Calculated properties

| compound | space group | case | method | remark | result | measured |
|---|---|---|---|---|---|---|
| orthorhombic Ba2Au2Sn | No. 71 | (010) surface, 6.4 Å film | r2SCAN+SOC | doubtful: it includes the strain energy of another functional's geometry | surface formation energy 0.39 J/m2 | - |
| orthorhombic ZrNb2MoS8 | No. 44 | neutral S vacancy defect (v_S) (site 4 of 4), 24-atom cell, from the pure elements | optB88-vdW | doubtful: it includes the strain energy of another functional's geometry | ΔEf 2.56 eV | - |
| tetragonal yttrium orthovanadate | No. 141 | - | WC | - | atomic volume 13.2 Å3/atom | volume = 13.28 Å³/atom (diffraction) |
| Cr4NiGaS8 | F-43m | neutral S-on-Cr antisite, 28-atom cell | PBEsol | - | avg. 1NN radial relaxation around the defect (+ outward, − inward) 0.045 angstrom; maximum host-atom displacement Δr_max 0.067 angstrom | - |
| cubic La6In2CN | No. 225 | - | LAK | - | mean density of states in a window of roughly ±0.4 eV centred on EF 0.458 states/eV per atom; La3InN–La3InC mixing energy (Pm-3m endmembers as reference) -8.635 meV/atom | - |
| monoclinic Ag2HgSnS3Te | No. 8 | neutral Sn vacancy defect (v_Sn), 32-atom cell, from the pure elements | HSE06 | - | ΔEf 2.58 eV | - |
| orthorhombic AgInHfS3 | No. 63 | (110) surface, 7.0 Å film | MS0 | doubtful: it includes the strain energy of another functional's geometry | surface formation energy 0.47 J/m2 | - |
| orthorhombic CaLa2Ni2 | No. 65 | - | vdW-DF-cx | doubtful: it includes the strain energy of another functional's geometry | ΔEf -0.24 eV atom⁻¹ | - |